AlAsSe in Pm by r2SCAN+rVV10 => incompressibility 26 GPa
cubic barium tin oxide by r²SCAN => electronic contribution to the dielectric constant from r2SCAN 4.35; vs experiment: electronic permittivity 4.3 (cubic perovskite, single crystal, 300 K, spectroscopic ellipsometry)
Hf2W3Al in P63/mmc by r²SCAN => shear modulus 73 GPa, Young's modulus E 195 GPa
Mn4Mg35GeO40 in Cm by r2SCAN+U, without spin-orbit coupling, at 300 K => conduction-band density of states effective mass 8.20 m0, hole DOS mass 14.73 m0
TaTiZrLiC2S2(0001) in R3m by r²SCAN => surface formation energy 0.69 J m-2
TaCuS2 in P-3m1 by r²SCAN => shear modulus 29 GPa, Young's modulus E 73 GPa
Zn4YCa in Imm2 by r²SCAN => average formation energy E_f for a vacancy set 1.43 eV
bismuth(V) fluoride in I4/m by r2SCAN+rVV10 => theoretical density 5.98 g/cm^3, formation energy with respect to competing phases -116 meV per atom, cohesive energy (E_coh) 3.10 eV per atom; vs experiment: density 5.55 g/cm³ (298 K)